formula & space group & system & functional & remark & result & experiment \\
\hline
Cs$_{2}$Pb$_{2}$Cl$_{3}$I$_{3}$ & P-4m2 & external pressure of 1.5 GPa & PET-MAD-S 1.6 (machine-learned potential) & - & volume 41.2 Å^3/atom & - \\
Hf4ZrN5 & I4/mmm & - & PET-MAD-S 1.6 (machine-learned potential) & - & elastic tensor component C$_{44}$ 93.41 GPa; Poisson's ratio from the Hill-averaged bulk and shear moduli 0.255; longitudinal wave velocity of the polycrystalline aggregate 5.691 km s⁻¹; transverse wave speed c$_{T}$ in a polycrystalline solid 3.262 km s⁻¹; θ$_{D}$ from the mean sound velocity 474.8 K & - \\
Au$_{5}$Ag & P2/m & (001)-plane biaxial strain: +2.4% & DFT (PBE) & doubtful & E$_{strain}$ 8.123 meV/atom & - \\
scandium trichloride (ScCl$_{3}$) & - & freestanding sheet, constrained to the FeCl$_{3}$ lattice & LDA+U & - & computed minimum direct band gap 3.468 eV & - \\
Sn$_{2}$MgO$_{3}$ & P4/nmm & - & DFT (LDA) & - & volume 16.7 Å^3/atom & - \\
rutile hafnium(IV) oxide & - & (001)-plane biaxial strain: +0.8% & CHGNet 0.3.0 (machine-learned potential) & - & volume 12.8 Å^3/atom & unstrained HfO2 (P21/c): volume = 11.53 Å³/atom (diffraction) \\
TaSbO$_{5}$ & I4mm & - & DFT (PBE) & - & softest optical mode frequency at q = 0 (negative if unstable) -160.8 cm^-1 & - \\
Sr2TiNbO6 & P4/mmm & on the lattice of Sr2ZrNbO6 & DFT (r2SCAN) & - & DOS near E$_{F}$ (about ±0.2 eV) 0.238 states/eV per atom & - \\
Y$_{3}$TiN$_{4}$ & Pm-3m & - & SCAN & - & computed E$_{g}$ 0.00 eV & - \\
zinc-blende gallium(III) antimonide & - & - & DFT (PBEsol) & - & bulk modulus 52 GPa & bulk modulus = 57 GPa \\
RhCu & P-6m2 & - & DFT (PBE) & - & volume 13.3 Å^3/atom & - \\
LaRuSi & P4/nmm & (001)-plane biaxial strain: -4.5%, cell clamped out of plane & SevenNet-0 (machine-learned potential) & - & softest optical mode frequency at q = 0 (negative if unstable) 60.09 cm^-1 & - \\
MgCdZn$_{2}$O$_{4}$ & Amm2 & +2% strain applied along the [100] axis & DFT (PBEsol) & - & E$_{strain}$ 1.489 meV/atom; uniaxial normal stress (compression negative) 1.894 GPa & - \\
Ti4MoAl3 & Cm & - & EAM (force field) & doubtful & volume 17.5 Å^3/atom & - \\
SnCl2 & - & sheet & DFT (PBE) & - & E$_{vac}$ − E$_{VBM}$ 6.76 eV & - \\
LiMnCrF6 & P42nm & - & PBE+U & - & volume 12.1 Å^3/atom & - \\